DFT results

Compound, Space group, Case, Theory, Average volume per atom [Å^3/atom], experiment
Zr2AgAuHg4, Amm2, -, SOGGA, 19.5, -
Mn5Al6, Immm, -, GGA-PBEsol, 13.3, -
LaGd5IrSe2, Amm2, -, MACE-MPA-0 (machine-learned potential), 26.4, -
cubic Heusler Mn3Ga, -, under 4 GPa pressure, r2SCAN meta-GGA, 12.7, -
Mg3Hg2Se2Te3, Imm2, -, MACE-MPA-0 (machine-learned potential), 33.1, -
Mg4SSe2Te, C222, -0.8% axial strain in the [001] direction, GGA-PBEsol, 26.7, -
Ba3ZrTi2O9, Amm2, +0.5% (001) biaxial strain, GGA-PBEsol, 13.3, -
NaCu3ZrSe2S2, Cmm2, -, PET-MAD-S 1.6+D3(BJ) (machine-learned potential), 21.4, -
Pd4AuCuSn4, Pm, -, MACE-MPA-0 (machine-learned potential), 19.5, -
Pb2RuBiO6, Fm-3m, -, MACE-MPA-0 (machine-learned potential), 15.2, -
Hf2FePtSb2, I-42d, +2.4% (001) biaxial strain, HSE06 hybrid DFT, 20.3, -
Hf2O3 (hafnium sesquioxide), C2/m, -, HSE12, 12.9, -
SrPbSn2O6, I-42m, -, r2SCAN meta-GGA, 13.4, -
SrPd2Sn2, P4/nmm, -, PET-MAD-S 1.6 (machine-learned potential), 23.4, -
Co4Ga, I4/m, -3.6% biaxial strain in the (001) plane, GGA-PBEsol, 10.5, -
CdLi5, P-62m, -, BEEF-vdW, 18.8, -
In2SnO, P63/mmc, -, r2SCAN meta-GGA, 20.6, -
Ag2MnGaSe4, C2, -, GGA-PBEsol, 24.0, -
ZrSi3C4, Amm2, -, sX-LDA, 11.6, -
Ni (nickel), -, +0.75% axial strain in the [111] direction, OFR2, 10.4, "unstrained Ni (Fm-3m): volume 10.94 Å³/atom (293 K, diffraction)"
Ag5Ni3, P2/m, -, MACE-MPA-0 (machine-learned potential), 15.4, -
GeSb4Se7, P-3m1, +1.5% axial strain in the [1-100] direction, r2SCAN+rVV10, 26.4, -
Hf6PtAl2, P-62m, +0.8% axial strain in the [1-100] direction, r2SCAN meta-GGA, 20.1, -
Pb6S2SeTe3, C2/m, -0.75% (001) biaxial strain, r2SCAN meta-GGA, 30.8, -